HSE gives Zn₂BeO₃ (Cmc2₁) a mean atomic volume of 9.9 Å³ per atom.
r2SCANh predicts that LaGaTe₂ (R3̄m) has a mean atomic volume of 34.9 Å³ per atom.
r2SCAN+rVV10 predicts that Rb₂Nb₃Cl₉ (C2/m) has a mean atomic volume of 26.1 Å³ per atom.
r²SCAN predicts that Ca₄ReN₄ (P1̄) has a mean atomic volume of 15.3 Å³ per atom.
Experimentally, SrSb2O6 (P-31m) has a volume of 14.35 Å³/atom (294 K, diffraction). HSE predicts that PbSb2O6-type SrSb₂O₆ (P3̄1m) has a mean atomic volume of 14.5 Å³ per atom.
r²SCAN gives L21 Fe₂TiAl a mean atomic volume of 12.4 Å³ per atom.
r²SCAN gives BaFeN₂ (Cmce) a mean atomic volume of 15.8 Å³ per atom.
r²SCAN predicts that LiBa₃N (P6₃/mmc) has a mean atomic volume of 41.1 Å³ per atom.
r²SCAN gives Rb₃Nb(O₂)₄ (I4̄2m) a mean atomic volume of 16.7 Å³ per atom.
Experimentally, Pb3Zn3(TeO6)(PO4)2 (P321) has a volume of 13.74 Å³/atom (293 K, diffraction). HSE predicts that Pb₃Zn₃(TeO₆)(PO₄)₂ (P321) has a mean atomic volume of 14.0 Å³ per atom.
r2SCAN+U gives Ba4CaCu2V4F28 (C2) a mean atomic volume of 14.1 Å³ per atom.
Measurements on LaFe3(BO3)4 (R32) find a volume of 10.09 Å³/atom (diffraction). r2SCAN+U predicts that LaFe3(BO3)4 (R32) has a mean atomic volume of 10.3 Å³ per atom.
r2SCAN+rVV10 predicts that La₂BiTe₅ (Amm2) has a mean atomic volume of 32.8 Å³ per atom.
r2SCAN+rVV10 predicts that IrGeAs (P2₁/c) has a mean atomic volume of 16.9 Å³ per atom.
When Cu2CdGeS4 (Pmn21) is measured, the volume is 19.85 Å³/atom (diffraction). r2SCAN+rVV10 predicts that wurtzite-stannite Cu₂CdGeS₄ has a mean atomic volume of 19.5 Å³ per atom.
r²SCAN predicts that BaPd4Tl2 (I4/mcm) has a mean atomic volume of 21.6 Å³ per atom.